Calculated properties

At the DFT (PBE) level, ordered Sc0.5In0.5N (No. 123) shows a G_VRH of 111.4 GPa, a Hill-averaged Young's modulus of 276.4 GPa, an elastic modulus C11 of 354.1 GPa, an elastic modulus C12 of 67.01 GPa and an elastic modulus C13 of 120.0 GPa.
At the DFT (PBE) level, Ga3AsSb2 (No. 156) (uniaxial strain ε = +1.2% along [1-100]) shows an electronic density of states near the Fermi level (within about 0.2 eV) of 0.030 states/eV per atom.
According to DFT (PBE), IrCoGeSi (P21) (+0.75% uniaxial strain along [100]) has a theoretical electronic band gap of 0.00 eV.
Experimentally, unstrained ZnS (F-43m) has a highest zone-centre phonon of 277 cm⁻¹ (Raman scattering at room temperature). According to WC, sphalerite (zinc sulfide) ([110]–[001] shear strain: +3%) (remark: without LO-TO splitting) has an ω_max(Γ) of 292 1/cm.
According to DFT (PBEsol), Ba2PtAuAs2 (No. 187) (+1.5% equibiaxial strain in (11-20), other strain components zero) has an electronic density of states near the Fermi level (within about 0.2 eV) of 0.362 states/eV per atom.
According to PBE0@PBE, Sn3MgO4 (No. 38) has a theoretical Eg^dir of 3.688 eV.
In the lab, unstrained BiF3 (Fm-3m) shows a volume of 12.10 Å³/atom (295 K, diffraction). At the DFT (PBE) level, BiF3 (Pnma) (-1.5% biaxial strain in the (001) plane) shows a volume per atom of 14.8 A^3/atom.
According to SevenNet-l3i5 (machine-learned potential), Zr3Ge3N8 (No. 146) (+2.4% biaxial strain parallel to (0001)) (remark: doubtful: it relaxed to a cell whose proportions differ from the given one's by over 8%) has an energy relative to the unstrained structure of 9.822 meV per atom and an average in-plane stress (tensile positive) of 4.549 GPa.
At the DFT (PBEsol) level, MnPtNi6 (No. 225) (uniaxial strain ε = +2.25% along [001]) shows a magnetization M of 0.92 μ_B/atom.
In experiments on YTaO4 (P2/c), the volume is 12.21 Å³/atom (diffraction). According to DFT (PBE), YTaO4 (P21) has a volume per atom of 12.2 A^3/atom.
At the PET-MAD-S 1.6 (machine-learned potential) level, η-AuSn4 (No. 68) (+0.75% biaxial strain parallel to (010)) shows an energy relative to the unstrained structure of 0.656 meV per atom and an average in-plane stress (tensile positive) of 0.549 GPa.
According to rev-vdW-DF2, a sheet of Mo3SSe2Te3 has a mean nearest-neighbour distance of 2.590 angstrom, a vertical distance between the top and bottom atoms of 17.89 angstrom, a lattice parameter along the a axis of 3.354 angstrom and an average distance from the Mo site to its 6 nearest neighbors of 2.635 angstrom.
At the MACE-MPA-0 (machine-learned potential) level, MgCd2CoO4 (No. 8) (uniaxial strain ε = -1.5% along [001]) shows a volume per atom of 14.5 A^3/atom.
At the CHGNet 0.3.0 (machine-learned potential) level, KAgBr2 (P-3m1) (-0.75% biaxial strain in the (0001) plane) shows an energy relative to the unstrained structure of 0.242 meV per atom and an average in-plane stress (tensile positive) of -0.170 GPa.
At the DFT-LDA level, Cd5ZnS5Se (No. 3) (remark: doubtful: it includes the strain energy of another functional's geometry) shows a formation energy of -0.67 eV atom⁻¹.
According to DFT (PBEsol), Ag3Au3Sn2 (No. 6) has an average distance from the Au site to the atoms in its nearest-neighbour shell of 2.960 angstrom.
Measurements on SiO2 (amorphous) find an electron mass of 0.5 m_e (film, tunnelling effective mass, thermally grown thin oxide, Fowler-Nordheim tunnelling). At the SCAN level, SiO2 (silica) (No. 180) (+2% biaxial strain parallel to (10-10)) shows an electron effective mass m* of 0.52 m₀.
According to PET-MAD-S 1.6 (machine-learned potential), PbSi3CGe3 (No. 8) has a B0 of 86 GPa.
At the r2SCAN meta-GGA level, YScN2 (No. 123) shows a theoretical Eg^dir of 0.440 eV.
According to PET-MAD-S 1.6 (machine-learned potential), Ti3AlSi (No. 221) (remark: without LO-TO splitting) has an ω_max(Γ) of 614 1/cm.
According to DFT (PBEsol), Pt2SiO4 (No. 227) has a volume per atom of 11.3 A^3/atom.
In experiments on unstrained TiO2 (anatase, I41/amd), the smallest direct gap is 3.5 eV. According to DFT (PBE), titanium dioxide(B) (No. 12) (+2.4% biaxial strain parallel to (010)) has a theoretical Eg^dir of 3.003 eV.
When GeTe (R3m) is measured, the shear modulus is 20 GPa (resonant ultrasound spectroscopy at room temperature) and the Young's modulus is 50.9 GPa (resonant ultrasound spectroscopy at room temperature). At the DFT (PBE) level, rhombohedral germanium telluride shows a G_VRH of 24.55 GPa, a Hill-averaged Young's modulus of 59.05 GPa, an elastic modulus C11 of 88.94 GPa, an elastic modulus C12 of 17.43 GPa and an elastic modulus C13 of 18.06 GPa.
At the LDA (VWN) level, NiSbTe4 (No. 10) (+1.6% biaxial strain parallel to (010)) shows a theoretical electronic band gap of 0.00 eV.